First-principles data

C3 Ge1 Si2 in No. 156 by HSE06 → calculated minimum vertical band gap 4.041 eV
Ca2 O3 Zn1 in No. 71 by GW (G₀W₀@r2SCAN) → calculated minimum vertical band gap 4.781 eV
F6 Ge1 Li1 Rb1 in No. 149, +1.2% shear strain between [0001] and [1-100] by HSE06 → calculated minimum vertical band gap 8.760 eV
B2 N1 P1 in No. 26, -3.6% biaxial strain in the (100) plane by DD-r2SCANH → calculated minimum vertical band gap 1.287 eV
At1 Bi1 S1 in No. 11 by HSE06 → calculated minimum vertical band gap 2.315 eV
BaAl2O4 in C2, -3.6% uniaxial strain along [001] by HISS → calculated minimum vertical band gap 7.010 eV [expt.: BaAl2O4 (P63): optical gap 6.5 eV (roughly, at 10 K, by ultraviolet excitation spectroscopy, on a powder)]
Al2 B3 Ga2 P7 in No. 119 by r2SCAN0+SOC → calculated minimum vertical band gap 2.283 eV
Be1 O2 Rb2 in No. 139 by PBEsol → calculated minimum vertical band gap 2.628 eV
K2SeI4 in I4/mmm by DD-r2SCANH → calculated minimum vertical band gap 3.217 eV
Al1 Ir1 S1 in No. 31, on the lattice of IrGaS by MS2 → calculated minimum vertical band gap 1.008 eV
chalcopyrite ZnGeAs2, +1.2% biaxial strain in the (110) plane by LC-ωPBE → calculated minimum vertical band gap 5.608 eV, strain energy 3.639 meV per atom, average in-plane stress (tensile positive) 2.238 GPa [expt.: unstrained ZnGeAs2 (chalcopyrite, I-42d): band gap 1.15 eV (at Γ)]
AlBP2 in R3m, at 3 GPa by HSE06 → calculated minimum vertical band gap 2.478 eV